Simulation summary

Cs2InBr5 (I4mm) | SG4 | enthalpy of formation: -1.41 eV/atom
Zr₅NbB₃C₂ (#12) | MACE-MPA-0 (machine-learned potential) | enthalpy of formation: -0.60 eV/atom
Hf₃S₂Se₂Te₂ (#5) | r²SCAN+D3(BJ) | enthalpy of formation: -1.47 eV/atom
Zr2RuZn (P4/mmm) | r²SCAN | enthalpy of formation: -0.49 eV/atom
MgScZr₂ (#99) | PBEsol | enthalpy of formation: -0.01 eV/atom
Sc₃RuRh₂Ga₃ (#189) | PET-OMat-S (machine-learned potential) | enthalpy of formation: -0.76 eV/atom
Sr₃Cu₂AgZn₃ (#190) | PET-OMat-S (machine-learned potential) | enthalpy of formation: -0.14 eV/atom
Hf₂Te (#12) | HSE06 (remark: doubtful: it includes the strain energy of another functional's geometry) | enthalpy of formation: -0.59 eV/atom
MgZnCd₂O₄ (#47) | PBEsol | enthalpy of formation: -1.47 eV/atom
MgZn₅STe₅ (#6) | HSE06 | enthalpy of formation: -0.71 eV/atom
BeZn₄S₅ (#119) | r²SCAN (remark: doubtful: it includes the strain energy of another functional's geometry) | enthalpy of formation: -1.01 eV/atom
PtSi (#140) | r²SCAN | enthalpy of formation: -0.60 eV/atom; vs experimental value: PtSi (Pnma): formation enthalpy -120 kJ/mol (298.15 K)
Fe₈Co₅Ni₃ (#99) | LDA (remark: doubtful: it includes the strain energy of another functional's geometry) | enthalpy of formation: 0.13 eV/atom
Mg₂AlGa₃O₈ (#166) | SevenNet-l3i5 (machine-learned potential) | enthalpy of formation: -2.34 eV/atom
Sc₄Rh₂NiGa (#166) | HSE06 (remark: doubtful: it includes the strain energy of another functional's geometry) | enthalpy of formation: -0.88 eV/atom
CsPbI₂Br (#36) | rSCAN (remark: doubtful: it includes the strain energy of another functional's geometry) | enthalpy of formation: -1.39 eV/atom
AuCrTe₂ (#166) | SevenNet-0 (machine-learned potential) | enthalpy of formation: -0.18 eV/atom
CoAg2Cu (P3m1) | PBEsol | enthalpy of formation: 0.20 eV/atom
Ti₃Co₂Ga₃ (#189) | r²SCAN+rVV10 | enthalpy of formation: -0.49 eV/atom
MgRh₂Zn₃ (#11) | mBEEF (remark: doubtful: it includes the strain energy of another functional's geometry) | enthalpy of formation: -0.43 eV/atom
HfTa₂MoC₃ (#160) | r²SCAN+SOC (remark: doubtful: it includes the strain energy of another functional's geometry) | enthalpy of formation: -0.61 eV/atom
Cd₄SnS₄Se (#160) | HSE06 (remark: doubtful: it includes the strain energy of another functional's geometry) | enthalpy of formation: -0.58 eV/atom
Ca2ScAg3 (P4/mmm) | PET-OMAD-S (machine-learned potential) | enthalpy of formation: -0.28 eV/atom
SrCaIn₂Al₂Se₈ (#89) | r²SCAN | enthalpy of formation: -1.31 eV/atom